First-principles data

| Formula | Symmetry | Case | Theory | Remark | Result | experiment |
|---|---|---|---|---|---|---|
| titania-B | - | - | GGA-PBEsol | - | shortest distance between two atoms 1.763 Å | - |
| KBiO3 (potassium bismuthate) | R-3c, #167 | (11-20) facet, 12.1 Å thick | GGA-PBE | - | surface energy 0.7 J/m2 | - |
| rock salt nickel hydride | - | (001) facet, 7.3 Å thick | GGA-PBE | - | work function 4.6 eV | - |
| In5GaPSb5 | Cm, #8 | - | GGA-PBE | - | formation energy -0.1 eV/atom | - |
| ordered In0.5Ga0.5As0.5Sb0.5 | R3m, #160 | - | GGA-PBE | - | volume 30 Å³/atom | - |
| Sn3PbSe4 | Pm-3m, #221 | Al_Pb center, 1/4 substitution | GGA-PBEsol | doubtful: the moment doesn't fit the electron count, so bands are partly filled on this k-mesh | net spin moment of the cell 0.749 μB; largest spin moment on one atom 0.145 μB | - |
| CdCuF4 | I4/mcm, #140 | - | r²SCAN | doubtful: it includes the strain energy of another functional's geometry | formation energy -2.2 eV/atom | - |
| CoFe | Cmmm | (010) surface, 8.0 Å film | DFT-LDA | - | work function 5.3 eV | - |
| ordered Zn0.75Cd0.25S0.5Se0.25Te0.25 | Cm, #8 | - | r²SCAN | - | formation energy -0.7 eV/atom | - |
| ordered W0.75Mo0.25S2 | P-6m2, #187 | neutral Mo_W center (site 1 of 2), 48-atom supercell | PBE0@PBE | - | calculated widest gap near the Fermi level 2.016 eV; calculated gap between filled and empty levels 2.016 eV | W0.75Mo0.25S2 (alloy, P63/mmc): optical gap 1.9 eV (1 layer, reflectance contrast at room temperature) |
| B2 iron rhodium | Pm-3m, #221 | (110) facet, 8.4 Å thick | DFT-LDA | - | magnetic moment 2.1 μB/atom | - |
| In (indium) | I4/mmm, #139 | (100) facet, 13.4 Å thick | PET-OMAD-S (machine-learned potential) | doubtful | surface energy 0.5 J/m2 | In (I4/mmm): mean surface energy 0.63 J/m² (generally measured just below melting point) |
| Ag3Sn | Pmmn, #59 | - | revPBE | - | density of states within about 0.2 eV of the Fermi level 0.258 states/eV per atom | - |
| MgZnO2 | C2 | neutral Mg-on-Zn antisite (site 2 of 3), 36-atom cell, from the pure elements | PBEsol+D3(BJ) | doubtful: it includes the strain energy of another functional's geometry | formation energy -2.4 eV | - |
| SnCSi6 | Pm, #6 | - | GFN1-xTB (tight binding) | - | bulk modulus 97 GPa | - |
| orthorhombic nickel germanide | Pnma, #62 | (010) facet, 5.2 Å thick | GGA-PBE | - | mean distance to the nearest neighbour 2.332 Å; distance between the film's outermost nuclei 3.359 Å; shortest distance between two atoms 2.329 Å | - |
| In3P2As | I-4m2, #119 | neutral V_As center, 30-atom supercell | GGA-PBE | - | mean outward shift of the defect site's first shell of neighbours -0.329 Å; largest shift of a host atom 0.403 Å | - |
| BiSbTe3 | P21/m | sheet, 2 layers | PBE+D3(BJ) | - | cleavage energy 0.4 J/m2 | - |
| ordered PbZr0.5Ti0.5O3 | I4mm, #107 | F_O center (site 2 of 3), 1/18 substitution | GGA-PBE | doubtful: the moment doesn't fit the electron count, so bands are partly filled on this k-mesh | net spin moment of the cell 0.778 μB; largest spin moment on one atom 0.291 μB | - |
| VSnS4 | P2/m, #10 | two-dimensional (2D) nanosheet, 2 layers thick | PBE+D3(BJ) | doubtful: the cells may differ in a second way, such as a distortion that only some of them made, so their differences needn't come from the stated change | cleavage energy 0.4 J/m2 | - |
| In3PAs2 | C222_1, #20 | (110) facet, 11.4 Å thick | TPSS | - | calculated smallest direct gap 1.141 eV | bulk In3PAs2 (alloy, F-43m): band gap 0.7 eV (0 K, transmission edge and photoluminescence) |
| CrSn2 | P6422 | (0001) surface, 12.4 Å film | GGA-PBEsol | - | density of states within about 0.2 eV of the Fermi level 0.764 states/eV per atom; spin polarisation near the Fermi level 3.31 %; largest spin moment on one atom 3.384 μB | - |
| ordered MoS0.75Te1.25 | Cm, #8 | Cl_S center (site 3 of 3), 1/6 substitution | rVV10 | - | substitution energy 0.8 eV | - |
| L12 TaCo3 | Pm-3m | (111) surface, 4.1 Å film | GGA-PBE | - | calculated band gap 0.0 eV | - |
| Sr2NBr (strontium nitride bromide) | R-3m, #166 | O_N center, 1/7 substitution | r²SCAN | - | substitution energy -2.7 eV | - |
| Cu3ZnPd2 | P-3m1, #164 | - | PET-MAD-S 1.6 (machine-learned potential) | - | volume 13 Å³/atom | - |
| PdCuSn2 | Pnnm, #58 | (010) facet, 3.5 Å thick | GGA-PBE | doubtful | density of states within about 0.2 eV of the Fermi level 0.493 states/eV per atom | - |
| Sr2HfNbO6 | P4/mmm | - | MACE-MPA-0 (machine-learned potential) | - | volume 14 Å³/atom | - |
| MnFeRh2 | Fm-3m | - | GGA-PBE | doubtful: it includes the strain energy of another functional's geometry | formation energy -0.1 eV/atom | - |
| TaCu | R-3m, #166 | - | GGA-PBE | - | density of states within about 0.2 eV of the Fermi level 0.758 states/eV per atom; mean Fermi velocity 5.423 10⁵ m/s | - |
| CrTaO4 | Cmmm | neutral Cr-on-Ta antisite, 24-atom cell, from the pure elements | GGA-PBEsol | - | formation energy 3.0 eV | - |
| Sc2GaBi3 | P-6m2, #187 | neutral Ga_i center, 24-atom supercell | GGA-PBE | - | largest shift of a host atom 0.413 Å | - |